BiMnO3 (C2/c): theory against experiment

Highest zone-center phonon (calculated without LO-TO splitting): calculated: r²SCAN 549 cm⁻¹; vdW-DF2 492 cm⁻¹; PBEsol 527 cm⁻¹; r2SCAN+D4 555 cm⁻¹; PBEsol, harmonic, on the crystal relaxed again in that 528 cm⁻¹; revPBE 498 cm⁻¹; MS2 598 cm⁻¹; LDA 554 cm⁻¹; PBE 506 cm⁻¹; AM05 522 cm⁻¹; r2SCAN+rVV10 558 cm⁻¹; PBE+U 555 cm⁻¹; r2SCAN+D3 557 cm⁻¹; BEEF-vdW 503 cm⁻¹ | measured: 637 cm⁻¹ (at 300 K, by Raman spectroscopy, on a single crystal); 628 cm⁻¹ (monoclinic distorted perovskite, single crystal, 10 K, infrared reflectivity); 637.4 cm⁻¹ (300 K, Raman scattering); 635 cm⁻¹ (monoclinic distorted perovskite, single crystal, 300 K, Raman)
Static dielectric constant: calculated: BLYP 48.6; PBE+U 42.3; r2SCAN+U and PBEsol+U 41.5; r2SCAN+U, with PBEsol+U's ε∞ 41.5 | measured: 30 (monoclinic perovskite, ceramic, dielectric spectroscopy with THz and IR spectra)
Band gap: calculated: r2SCAN+U, corrected for spin-orbit coupling 0.30 eV; HSE06+D3 1.95 eV; r2SCAN+U 0.31 eV; r²SCAN 0.00 eV; PBEsol 0.00 eV; HSE06 1.41 eV; r2SCAN+U+rVV10 0.19 eV; PBE 0.00 eV; rev-vdW-DF2 0.00 eV; LDA 0.11 eV; vdW-DF3-opt2 0.00 eV; r2SCAN+rVV10 0.00 eV; optB86b-vdW 0.00 eV; optB88-vdW 0.00 eV | measured: 0.9 eV (monoclinic distorted perovskite, powder, soft X-ray emission and absorption)
Curie temperature: calculated: r2SCAN+U fit to orders, Monte Carlo 273 K | measured: 100 K (roughly, by magnetometry, on a single crystal); 102 K (monoclinic perovskite); 106 K (monoclinic C2/c)
Net moment: calculated: vdW-DF3-opt2 0.8 μB/atom; r2SCAN+D4 0.8 μB/atom; HSE06 0.8 μB/atom; vdW-DF-cx 0.8 μB/atom; optB88-vdW 0.8 μB/atom; r2SCAN+D3 0.8 μB/atom; PBEsol 0.8 μB/atom; PBE 0.8 μB/atom; BEEF-vdW 0.8 μB/atom; LAK 0.8 μB/atom; rVV10 0.8 μB/atom; r²SCAN 0.8 μB/atom; PBE+U 0.8 μB/atom; PBE+D3 0.8 μB/atom | measured: 0.78 μB (saturation moment per atom, monoclinic perovskite, ceramic, 5 K, magnetization); 0.72 μB (saturation moment per atom, monoclinic distorted perovskite, ceramic, 5 K, magnetometry)